First-principles data

HfAs2 in P4/nmm, tetragonal
functional: revTPSS
calculated bandgap: 0.0 eV

LaZrZn6 in P-6m2, hexagonal
functional: DFT-HSE06
calculated bandgap: 0.0 eV

ScGaAl2N4 in Cm, monoclinic
functional: DFT-HSE06
calculated bandgap: 4.3 eV

VMnAl2 in F-43m, -3% uniaxial strain along [110], other dimensions held
functional: DFT-HSE06
calculated bandgap: 0.3 eV

Na3TeF in Pm-3m, cubic, P = 4 GPa
functional: QSGW
calculated bandgap: 5.4 eV

CdHgS2 in P-4m2, tetragonal, 2/2 superlattice
functional: DFT-HSE06
calculated bandgap: 1.2 eV

RbCrF6 in R-3
functional: DFT-HSE06
calculated bandgap: 2.9 eV

Pb2Zn2S3Te in R3m, rhombohedral
functional: SCAN0
calculated bandgap: 1.2 eV

LaNi2P2 in I4/mmm, tetragonal, -1% isotropic strain within the (001) plane
functional: HSEsol+SOC
calculated bandgap: 0.0 eV
observed: unstrained LaNi2P2 (I4/mmm): band gap 0 eV (metallic, no gap)

ZrTiTa2Mo6 in Amm2, orthorhombic, -1.5% isotropic strain within the (001) plane
functional: DFT-HSE06
calculated bandgap: 0.0 eV

NaLiCdO2 in P3m1, trigonal, -1.5% isotropic strain within the (11-20) plane
functional: DFT-r2SCAN
calculated bandgap: 1.5 eV

CO2 in P4_2/mnm, tetragonal, P = 2 GPa
functional: TPSSh
calculated bandgap: 8.0 eV

Ca2ZnTe2S in Immm, orthorhombic
functional: r2SCAN+D4
calculated bandgap: 1.0 eV

MgLaPt2Al2 in P-3m1, trigonal
functional: HSE12s+SOC
calculated bandgap: 0.0 eV

SbAsN6 in R3, rhombohedral, under uniaxial strain of +1% in the [11-20] direction
functional: DFT-HSE06
calculated bandgap: 1.6 eV

Cs2InBiIBr5 in P1, triclinic
functional: DD-r2SCANH+SOC
remark: doubtful: the k-mesh, or the interpolation on it, may be too coarse
calculated bandgap: 0.4 eV

Sr4P2HBr in R-3m
functional: DFT-HSE06
calculated bandgap: 2.3 eV

Y4N2Br5Cl in Cm, monoclinic
functional: DFT-PBEsol
calculated bandgap: 1.8 eV

WRuIr2 in I4/mmm, tetragonal
functional: DFT-HSE06
calculated bandgap: 0.0 eV

MgCdBe4Te6 in P3m1
functional: optB88-vdW
calculated bandgap: 1.5 eV

La2Br4ICl in Amm2, orthorhombic
functional: evGW0@r2SCAN
calculated bandgap: 5.4 eV

Si3C in Pmn2_1, orthorhombic, -0.5% isotropic strain within the (100) plane
functional: DFT-PBEsol
calculated bandgap: 0.0 eV

CaRhP in I4_1md, tetragonal
functional: DFT-HSE06
calculated bandgap: 0.0 eV

Al2In2N2PAs in Pmm2, orthorhombic, +2% isotropic strain within the (100) plane
functional: DFT-HSE06
calculated bandgap: 0.0 eV